crystal & space group & method & remark & result & lab value \\
\hline
NiGeTeO6 & P312 & HSE06 & - & largest atomic magnetic moment 1.77 Bohr magnetons; net magnetization 0.00 T; energy of the lowest non-ferromagnetic order relative to the ferromagnetic state -5 meV per magnetic atom & - \\
Cu$_2$Mn$_4$TeSe$_6$S & R$\bar{3}$m & r2SCAN & - & largest atomic magnetic moment 3.81 Bohr magnetons; net magnetization 0.56 T; unsigned degree of spin polarisation at E$_F$ 93 %; energy of the lowest non-ferromagnetic order relative to the ferromagnetic state 45 meV per magnetic atom & - \\
Fe4GeAs & P-62m & r2SCAN & - & largest atomic magnetic moment 2.68 Bohr magnetons; net magnetization 1.24 T; unsigned degree of spin polarisation at E$_F$ 30 % & - \\
Ni$_2$IrPd$_7$ & P4/mmm & r2SCAN & - & largest atomic magnetic moment 0.84 Bohr magnetons; net magnetization 0.13 T; unsigned degree of spin polarisation at E$_F$ 30 %; energy of the lowest non-ferromagnetic order relative to the ferromagnetic state -18 meV per magnetic atom & - \\
brownmillerite dicalcium ferrite & - & r2SCAN & - & largest atomic magnetic moment 3.74 Bohr magnetons; net magnetization 0.00 T; energy of the lowest non-ferromagnetic order relative to the ferromagnetic state -303.7 meV per magnetic atom & ordered moment 4.5 μB (for Fe, 4.2 K) \\
BaFeO$_3$ & R3m & r2SCAN+U & - & largest atomic magnetic moment 3.77 Bohr magnetons; net magnetization 0.00 T; energy of the lowest non-ferromagnetic order relative to the ferromagnetic state -63 meV per magnetic atom & BaFeO3 (cubic perovskite, Pm-3m): saturation moment per atom 0.7 μB (powder, in a saturating field, magnetisation) \\
Heusler Fe$_2$TiSn & - & r2SCAN & - & largest atomic magnetic moment 2.19 Bohr magnetons; net magnetization 0.00 T; unsigned degree of spin polarisation at E$_F$ 0.00 % & - \\
B$_{4}$CrLa & No. 55 & r2SCAN & - & largest atomic magnetic moment 1.89 Bohr magnetons; net magnetization 0.00 T; unsigned degree of spin polarisation at E$_F$ 0.00 %; energy of the lowest non-ferromagnetic order relative to the ferromagnetic state -270 meV per magnetic atom & - \\
Sr$_4$Ru$_2$O$_9$ & P321 & r2SCAN & - & largest atomic magnetic moment 1.42 Bohr magnetons; net magnetization 0.00 T; energy of the lowest non-ferromagnetic order relative to the ferromagnetic state -32 meV per magnetic atom & - \\
Ni6GeO8 & Fm-3m & r2SCAN+U & - & largest atomic magnetic moment 1.67 Bohr magnetons; net magnetization 0.00 T; energy of the lowest non-ferromagnetic order relative to the ferromagnetic state -98.5 meV per magnetic atom & - \\
cubic SrVO$_3$ & - & r2SCAN+rVV10 & the magnetic order is undecided & largest atomic magnetic moment 0.82 Bohr magnetons; net magnetization 0.21 T; unsigned degree of spin polarisation at E$_F$ 98 %; energy of the lowest non-ferromagnetic order relative to the ferromagnetic state 2 meV per magnetic atom & - \\
CaEu2Ag2 & R-3 & BEEF-vdW & - & largest atomic magnetic moment 6.97 Bohr magnetons; net magnetization 1.08 T; unsigned degree of spin polarisation at E$_F$ 37 %; energy of the lowest non-ferromagnetic order relative to the ferromagnetic state 6 meV per magnetic atom & - \\